{"formula": "WMoNiAl", "sg": "F-43m", "case": "on the lattice of TaMoNiAl", "xc": "HSE06", "remark": "without LO-TO splitting", "highest zone-center phonon frequency [cm⁻¹]": 300}
{"formula": "1T-TaS2", "case": "+2.4% biaxial strain parallel to (0001)", "expt.": "unstrained TaS2 (2H, P63/mmc): highest zone-centre phonon 404 cm⁻¹ (single crystal, 300 K, Raman spectroscopy)", "xc": "r2SCAN+D3(BJ)", "remark": "without LO-TO splitting", "highest zone-center phonon frequency [cm⁻¹]": 370}
{"formula": "Al4P2AsSb", "sg": "I-42m, no. 121", "xc": "PET-OMAD-S (machine-learned potential)", "remark": "without LO-TO splitting", "highest zone-center phonon frequency [cm⁻¹]": 395}
{"formula": "La3PAs2", "sg": "Immm, no. 71", "xc": "HSE06", "remark": "without LO-TO splitting", "highest zone-center phonon frequency [cm⁻¹]": 226}